{"formula": "In2NAs(11-20) surface", "sg": "P3m1", "case": "5.8 Å film", "xc": "DFT (PBEsol)", "conduction band minimum below the vacuum level [eV]": 4.63}
{"formula": "InGaMgO4", "sg": "R3m", "xc": "MACE-MPA-0+D3(BJ) (machine-learned potential)", "atomic volume [Å³ per atom]": 11.8}
{"formula": "TiMo3N4", "sg": "P-3m1", "xc": "DFT-LDA", "C33 [GPa]": 808.6, "C44 [GPa]": 241.7}
{"formula": "lanthanum dicarbide (LaC2)", "case": "slab cut parallel to the (001) plane, about 13 Å thick, with Si for the outermost C", "xc": "DFT (PBEsol)", "DOS near EF (about ±0.2 eV) [states/eV per atom]": 0.376}
{"formula": "CoPt2NiSi2", "sg": "R3m", "xc": "DFT (PBEsol)", "atomic volume [Å³ per atom]": 13.5}
{"formula": "WIrO4", "sg": "P-42_1m", "case": "substitutional Nb on the W site (NbW), 25% Nb", "xc": "DFT (PBEsol)", "DOS near EF (about ±0.4 eV) [states/eV per atom]": 0.407}
{"formula": "Sc4AlInN6", "sg": "C2/m", "case": "neutral F interstitial, 48-atom cell", "xc": "r2SCAN meta-GGA", "total magnetic moment per cell [Bohr magnetons]": 1, "maximum local spin moment [Bohr magnetons]": 0.528}
{"formula": "CuPt-ordered Ga2AsSb", "sg": "R3m", "case": "(11-20) surface, 6.3 Å film", "xc": "PET-OMAD-S (machine-learned potential)", "surface energy per unit area [J/m2]": 0.54}
{"formula": "NbW2(001) surface", "sg": "I4/mmm", "case": "19.4 Å film", "xc": "DFT (PBE)", "DOS near EF (about ±0.2 eV) [states/eV per atom]": 1.034}
{"formula": "HfWTi2O8", "sg": "Cmm2", "case": "neutral antisite Hf on the Ti sublattice (HfTi) (site 1 of 2), 24-atom cell", "xc": "DFT (PBE)", "DOS near EF (about ±0.4 eV) [states/eV per atom]": 0.365, "spin polarization P close to the Fermi level [%]": 37.81, "total magnetic moment per cell [Bohr magnetons]": 1.977, "maximum local spin moment [Bohr magnetons]": 0.860}
{"formula": "Na2PtC2", "sg": "P-3m1", "case": "neutral Na interstitial, 30-atom cell, from the pure elements", "xc": "r2SCAN meta-GGA", "remark": "doubtful", "formation energy E_f [eV]": -0.23}
{"formula": "TbVO4", "sg": "I41/amd", "experiment": "a = 7.177, c = 6.326 Å (powder)", "xc": "DFT (PBEsol)", "unit cell dimension a [Å]": 7.146, "c-axis lattice parameter [Å]": 6.262, "density [g/cm³]": 5.689, "mean nearest-neighbour distance [Å]": 1.811, "average nearest-neighbor distance around Tb (CN = 8) [Å]": 2.365}
{"formula": "α-V2O5", "sg": "Pmmn", "case": "sheet, 2 layers", "experiment": "V2O5 (Pmmn): electron affinity = 6.46 eV", "xc": "DFT-LDA", "conduction band minimum below the vacuum level [eV]": 7.25}
{"formula": "wurtzite boron nitride", "experiment": "BN (F-43m): volume = 5.91 Å³/atom (diffraction)", "xc": "DFT (PBEsol)", "atomic volume [Å³ per atom]": 5.9}
{"formula": "Ni2In3", "case": "slab cut parallel to the (0001) plane, about 11 Å thick, with Si for the outermost In", "xc": "PBEsol+SOC", "remark": "doubtful", "DOS near EF (about ±0.2 eV) [states/eV per atom]": 0.391}
{"formula": "ordered GeSb2Se0.5Te3.5", "sg": "Cm", "xc": "rVV10", "formation enthalpy [eV atom⁻¹]": -0.13}